Within M05, Cu2TeBr6 (R-3) (+2.4% uniaxial strain parallel to [1-100]) is found to have a calculated energy gap of 3.5 eV.

BaIrZn3 (I4mm) was studied in HSE, where its calculated energy gap equals 0.0 eV.

SnGe2 (P-3m1) was studied in v2-sregTM, where its calculated energy gap equals 0.0 eV.

ZnSe (Pmmn) was studied in HSE, where its calculated energy gap equals 2.4 eV. Measurements on ZnSe (F-43m) find a band gap of 2.6 eV (300 K).

Within HISS, Sr2Ir3Cu (R-3m) is found to have a calculated energy gap of 0.0 eV.

Within GW (G0W0@r2SCAN), ZnPS3 (R-3) is found to have a calculated energy gap of 3.6 eV. Experiment gives ZnPS3 (C2/m) an optical gap of 3.4 eV.

Within PBEsol+DMFT, Y3NiAg2 (P4/mmm) is found to have a calculated energy gap of 0.0 eV.

VWCN (Pm) (lattice fixed to that of TaWCN) was studied in HSE, where its calculated energy gap equals 0.0 eV.

Within r2SCANh, Cu3Sc3SiSe8 (P-4) ((001) biaxial strain, ε = -1.2%) is found to have a calculated energy gap of 2.1 eV.

Within HSE, BaLaMnO4 (I4mm) (remark: doubtful) is found to have a calculated energy gap of 0.7 eV.

Within HSE, Cs2GeCl5Br (I4mm) (-0.8% uniaxial strain parallel to [110]) is found to have a calculated energy gap of 3.2 eV.

Within r²SCAN, Y2ZnPt3 (R-3m) is found to have a calculated energy gap of 0.0 eV.

Within AM05, Sc2InN3 (Immm) (+1% uniaxial strain parallel to [100]) is found to have a calculated energy gap of 1.0 eV.

Mg2ZnCdHf2O8 (Imm2) was studied in HSE, where its calculated energy gap equals 4.7 eV.

C2HgN2S2 (P2_1/c) (lattice fixed to that of C2HgN2Se2) was studied in HSE06+D3, where its calculated energy gap equals 3.9 eV.

AcLaTl2Se2S2 (P2/m) was studied in r2SCAN-L, where its calculated energy gap equals 2.2 eV.

Within GGA-PBEsol, Sc4AlN5 (Immm) (remark: doubtful: the gap is so narrow that the bands may be crossed or inverted) is found to have a calculated energy gap of 0.1 eV.

Within HSE, In5GaP5As (P3m1) is found to have a calculated energy gap of 0.9 eV.

Within GGA-PBEsol, BaGeO3 (R-3) (+0.5% biaxial strain in the (11-20) plane) is found to have a calculated energy gap of 3.4 eV.

Na3InI2Cl4 (P-1) ((001) biaxial strain, ε = +3%) was studied in DFT-LDA, where its calculated energy gap equals 1.8 eV.

In4NAs3 (Amm2) was studied in HSEsol, where its calculated energy gap equals 0.0 eV.

K2PoI6 (I4/m) was studied in PBEsol0, where its calculated energy gap equals 3.1 eV.

Within r²SCAN, Cu2MnGeSe4 (I-42m) (remark: doubtful: the gap is so narrow that the bands may be crossed or inverted) is found to have a calculated energy gap of 0.1 eV. Experiment gives Cu2MnGeSe4 (Pmn21) a band gap of 1.48 eV.

Within BEEF-vdW, HfSe (P-6m2) is found to have a calculated energy gap of 0.0 eV.